* Nb2PbC in P63/mmc: PBEsol volume 16 Å³/atom
* zinc-blende beryllium selenide: SOGGA volume 17 Å³/atom
* AgInSeTe in Cc: r2SCAN volume 31 Å³/atom
* Hg4SnPb3S4 in P3m1: r2SCAN volume 28 Å³/atom
* AuAg2 in C2/m: HISS volume 18 Å³/atom
* Na2LaScSeS3 in Pm, -1% biaxial strain in the (010) plane: vdW-DF3-opt2 volume 23 Å³/atom
* ordered PtAl0.5Ga0.5Ge in P-4m2: r2SCAN+SOC volume 17 Å³/atom
* HgCd2S2Se in Imm2: r2SCAN volume 27 Å³/atom
* TeSe3O8 in Ama2, -2% uniaxial strain along [010]: HSE06+D3(BJ) volume 15 Å³/atom
* Mg2PbSe3 in C2/m: r2SCAN volume 23 Å³/atom
* α′-gallium(III) sulfide in Cc: PBEsol volume 21 Å³/atom [expt.: volume = 21.34 Å³/atom (294 K, diffraction)]
* MgTe (magnesium telluride) in R3m: PBEsol+D3(BJ) volume 32 Å³/atom [expt.: MgTe (P63mc): volume = 33.00 Å³/atom (diffraction)]
* Mg2Sc2Cu3Zn in P-4m2: rev-vdW-DF2 volume 16 Å³/atom
* Ti6SnSb2 in P-62m: PBEsol volume 18 Å³/atom
* FePtAgNi5 in P4/mmm: r2SCAN volume 12 Å³/atom
* CuHg2AlS4 in I-4: r2SCAN volume 22 Å³/atom
* Mg2Hf2Zr in I4/mmm: PET-OMAD-S (machine-learned potential) volume 22 Å³/atom
* BaNiSn3 in I4mm, +1% biaxial strain in the (001) plane: PBEsol volume 25 Å³/atom
* Rb2InScS4 in P2/m: r2SCAN volume 25 Å³/atom
* Ca3Mg3Ga2 in P-62m: r2SCAN volume 27 Å³/atom
* Cu2ZnPbSe4 in I-4, at 2 GPa: PBEsol volume 23 Å³/atom
* 2H-silver, +1% biaxial strain in the (11-20) plane: LDA volume 16 Å³/atom [expt.: unstrained Ag (P63/mmc): volume = 17.81 Å³/atom (diffraction)]
* B2AsBi in P-4m2: PET-OMAD-S (machine-learned potential) volume 17 Å³/atom
* VRh3Ga2 in P4/mmm: mBEEF volume 13 Å³/atom